Calculated properties

In$_2$Al$_4$Sb$_3$As$_3$ (space group #8)
functional: HSE06@PBE
theoretical smallest direct gap: 0.940 eV

CaPbHf$_2$O$_6$ (space group #123)
functional: DFT-r2SCAN
theoretical smallest direct gap: 3.431 eV

GeSb$_2$Te$_4$, nanosheet
functional: DFT-PBE
theoretical smallest direct gap: 0.860 eV

tetragonal PbTiO$_3$ (space group #99), -0.75% (100) biaxial strain
functional: PBE0
theoretical smallest direct gap: 4.207 eV

LiI (space group P63mc)
functional: PBE0@PBE
theoretical smallest direct gap: 6.146 eV
measured: LiI (P63mc): optical gap = 6.12 eV (film, exciton spectrum)

InGaAl2As3Sb (space group P21), at 3 GPa
functional: PW91
theoretical smallest direct gap: 0.761 eV

YIn2N3 (space group P-3m1)
functional: HSEsol
theoretical smallest direct gap: 1.693 eV

ScAl$_2$BN$_4$ (space group #156)
functional: DFT-HSE06
theoretical smallest direct gap: 3.594 eV

Y$_2$S$_2$Se (space group #164)
functional: PBE+D3(BJ)
theoretical smallest direct gap: 1.913 eV

GaAl$_2$As$_3$ (space group #156), +1% (0001) biaxial strain
functional: HSE06@PBE
theoretical smallest direct gap: 1.664 eV

CaMg$_2$Sb$_2$ (space group #164)
functional: DFT-r2SCAN
theoretical smallest direct gap: 2.006 eV

ordered ZnS$_{0.625}$Se$_{0.375}$ (space group #156)
functional: TPSS
theoretical smallest direct gap: 1.687 eV

SnSi3O8 (space group C2/m), -3% biaxial strain in the (010) plane
functional: HSE06@PBE
theoretical smallest direct gap: 5.863 eV

β-LiAsSe$_2$
functional: DFT-HSE06
theoretical smallest direct gap: 0.888 eV
measured: optical gap = 1.06 eV (at an unstated temperature)

NaInO2 (space group R-3m), at 20 GPa
functional: HSE06@PBE
theoretical smallest direct gap: 4.241 eV
measured: NaInO2 (rhombohedral delafossite, R-3m) at ambient pressure: band gap = 3.9 eV (powder, diffuse reflectance spectroscopy)

Al$_2$TaNbO$_8$ (space group #8), (001) in-plane biaxial strain of -3%, no out-of-plane cell relaxation
functional: HSE06@PBE
theoretical smallest direct gap: 5.273 eV

ScNaF$_4$ (space group #166), +2.4% uniaxial deformation along [0001]
functional: vdW-DF-cx
theoretical smallest direct gap: 6.142 eV

ordered Ge$_{0.75}$Si$_{0.25}$ (space group #164), +0.8% uniaxial deformation along [0001]
functional: DFT-HSE06
theoretical smallest direct gap: 0.912 eV

GeSi$_2$N$_4$ (space group #11)
functional: DFT-PBEsol
theoretical smallest direct gap: 3.749 eV

InGaAl2N4 (space group Pm), +1% biaxial strain in the (001) plane
functional: HSE06@PBE
theoretical smallest direct gap: 2.674 eV

β-Si$_3$N$_4$, (10-10) in-plane biaxial strain of +1%, no out-of-plane cell relaxation
functional: PBE0@PBE
theoretical smallest direct gap: 6.572 eV
measured: unstrained Si3N4 (γ, spinel, Fd-3m): band gap = 5.05 eV

Ba$_2$HfZrO$_6$ (space group #123), -1% uniaxial deformation along [110]
functional: DFT-PBEsol
theoretical smallest direct gap: 3.425 eV

ordered Sn$_{0.5}$Ge$_{2.5}$N$_4$ (space group #166), +2% uniaxial deformation along [1-100]
functional: DFT-PBE
theoretical smallest direct gap: 0.890 eV

YAlO$_3$ (space group #74), under an applied pressure of 2 GPa
functional: HSE06@PBE
theoretical smallest direct gap: 6.301 eV